Calculated properties

1. LiCaFeO3 (C2): PBEsol (remark: doubtful: it relaxed to a cell whose proportions differ from the given one's by over 8%) cell volume per atom 11.0 A^3/atom
2. Mo7Co6 (R-3m): MACE-MPA-0 (machine-learned potential) GH 95.26 GPa, E_VRH 250.7 GPa, second-order elastic constant C11 363.0 GPa, second-order elastic constant C12 157.5 GPa, second-order elastic constant C13 156.4 GPa, second-order elastic constant C33 376.0 GPa
3. NiRh2Ti3 (P-3m1): PET-OMat-S (machine-learned potential) ΔHf -0.60 eV/atom
4. In2Zn2O5 (P-3m1): TASK direction-averaged hole mass mh (harmonic mean) 1.783 mₑ
5. Pb2CdSnS4 (Cmmm): r²SCAN ΔHf -0.58 eV/atom
6. CoCuSn2 (P-3m1): rSCAN (remark: doubtful: it includes the strain energy of another functional's geometry) ΔHf 0.08 eV/atom
7. CoPd (Pmma): PBEsol+SOC density of states N(E) averaged over approximately EF ± 0.2 eV 1.097 states/eV per atom, highest spin magnetic moment among all atomic sites 1.894 μ_B, maximum magnitude of the site-projected orbital moment 0.088 μ_B; vs observed: CoPd (alloy, Fm-3m): ordered moment 2 μB (for Co, neutron diffuse scattering)
8. full-Heusler MnCo2Al, (001) biaxial strain, ε = -1.5%: PET-OMat-S (machine-learned potential) strain energy per atom 4.766 meV/atom, average of the two in-plane principal stresses (tension taken as positive) -4.388 GPa
9. Fe4Ag3Pt2 (Imm2): PBEsol ΔHf 0.14 eV/atom
10. MgSc3Ni2 (P4/mmm): PET-OMat-S (machine-learned potential) K0 71 GPa
11. AgCuGa2Te3Se (Pc): HSE06 calculated Eg 0.35 eV
12. La2RhPt3Sn4 (P-4m2): r²SCAN ΔHf -0.95 eV/atom
13. La4Cu4O4SSe3 (P4mm), +0.8% [110] uniaxial strain: r²SCAN average lateral strain -0.242 %
14. zircon-type ScVO4 (I41/amd), +3% biaxial strain parallel to (001), zero out-of-plane strain: HSE06 calculated Eg 4.23 eV; vs observed: unstrained ScVO4 (I41/amd): optical gap 3.49 eV (77 K, lowest band of the luminescence excitation spectrum)
15. Mo2WRu4Co (C2/m), at 10 GPa: r²SCAN density of states N(E) averaged over approximately EF ± 0.2 eV 0.791 states/eV per atom
16. BeMg3S4 (I-42m), at the lattice parameters of BeCd3S4: r²SCAN θD from elastic constants 445.3 K
17. FeCoPtNi (Pmmm), +1.5% [010] uniaxial strain: PBEsol calculated Eg 0.00 eV
18. open-framework Si (Si24), +1.12% shear, axes [010] and [100]: PET-OMat-S (machine-learned potential) strain energy per atom 0.387 meV/atom, shear stress σs 0.507 GPa
19. VMo3SSe7 (Pm): PET-MAD-S 1.6 (machine-learned potential) (remark: doubtful: it includes the strain energy of another functional's geometry) ΔHf -0.79 eV/atom
20. Mn2Fe5Ni (P4mm): r²SCAN density of states N(E) averaged over approximately EF ± 0.2 eV 0.694 states/eV per atom, spin polarisation near the Fermi level -53.34 %, highest spin magnetic moment among all atomic sites 3.354 μ_B
21. TiPt2S2Se4 (P-3m1), (0001) biaxial strain, ε = +2%: r2SCAN+D3(BJ) density of states N(E) averaged over approximately EF ± 0.2 eV 0.311 states/eV per atom, strain energy per atom 8.120 meV/atom, average of the two in-plane principal stresses (tension taken as positive) 3.164 GPa
22. CaTlO3 (Pm-3m): PBEsol density of states N(E) averaged over approximately EF ± 0.2 eV 0.229 states/eV per atom, GH 41.86 GPa, E_VRH 112.4 GPa, second-order elastic constant C11 227.2 GPa, second-order elastic constant C12 64.30 GPa, second-order elastic constant C44 25.90 GPa
23. Cd2Zn4STe2Se3 (Cm), -3% biaxial strain parallel to (001), zero out-of-plane strain: PET-MAD-S 1.6 (machine-learned potential) strain energy per atom 19.48 meV/atom, average of the two in-plane principal stresses (tension taken as positive) -4.263 GPa
24. chalcopyrite CuGaTe2, +1.5% [100] uniaxial strain: optB88-vdW electron effective mass m* 0.04 mₑ